First-principles data

NaGa(SO4)2 in C2/m, #12 / hybrid DFT (HSE06) / calculated band gap: 6.7 eV
cubic double perovskite Sr2AlTaO6 / G0W0 with spin-orbit coupling / calculated band gap: 5.9 eV
Tb(SeO3)F in P21/m, #11 / DFT (r2SCAN) (remark: 4f levels left out) / calculated band gap: 4.5 eV
Mg7Hg8SnSi16As32 in I-4, #82 / HSEsol / calculated band gap: 0.1 eV
La3O3Se in C2/m, #12 / DFT (r2SCAN) / calculated band gap: 0.5 eV
Lu2TiO5 in Ama2, #40 / hybrid DFT (HSE06) / calculated band gap: 5.0 eV
BiMoO4 in Cmcm, #63 / HSE06 with spin-orbit coupling / calculated band gap: 0.0 eV
Na2Ga4O7 in P-31m / r2SCAN+rVV10 / calculated band gap: 3.3 eV
HgCd2O3 in R-3m / DD-r2SCANH with spin-orbit coupling / calculated band gap: 1.8 eV
Zn2Te3O8 in C2/c, #15, start: r²SCAN / GW (G₀W₀@r2SCAN) / calculated band gap: 5.5 eV; vs observed: band gap 3.75 eV (single crystal, optical absorption)
MnFe64Si63 in Pm-3m / DFT (r2SCAN) / calculated band gap: 0.0 eV
CrGe2 in P6222, #180 / DFT (r2SCAN) / calculated band gap: 0.0 eV